Calculated properties

[r²SCAN] orthorhombic C2 Gd1 Ru1 (Cmcm): maximum local moment m_max = 6.97 μ_B, magnetic polarization J = 1.51 T, magnitude of the spin polarization at the Fermi level = 1 %, min(E_non-FM) − EFM = 2 meV per magnetic atom
[r2SCAN+rVV10] V14Se3S25 (P3) (remark: the magnetic order is undecided): maximum local moment m_max = 0.93 μ_B, magnetic polarization J = 0.00 T, min(E_non-FM) − EFM = -2 meV per magnetic atom
[r²SCAN] FeScF6 (R-3): maximum local moment m_max = 4.06 μ_B, magnetic polarization J = 0.00 T, min(E_non-FM) − EFM = -3 meV per magnetic atom
[r2SCAN+U] MnUO4 (Cmmm): mean atomic volume = 13.1 Å^3/atom [lab value: MnUO4 (Imma): volume 13.06 Å³/atom (diffraction)]
[r2SCAN+U] rhombohedral F6 Mo1 Ni1 (R-3): volumetric mass density = 4.32 g/cm³, decomposition energy (negative if stable) = -28 meV atom⁻¹
[r2SCAN+U+rVV10] trigonal As1 Cr1 O3 (P-31c): net magnetization = 0.00 Bohr magnetons per atom
[r²SCAN] orthorhombic Al1 Li1 O6 Si2 (P2_12_12): calculated smallest direct gap = 6.02 eV
[r2SCAN+rVV10] tetragonal Be1 Ca2 N4 W1 (I-4): mean atomic volume = 13.0 Å^3/atom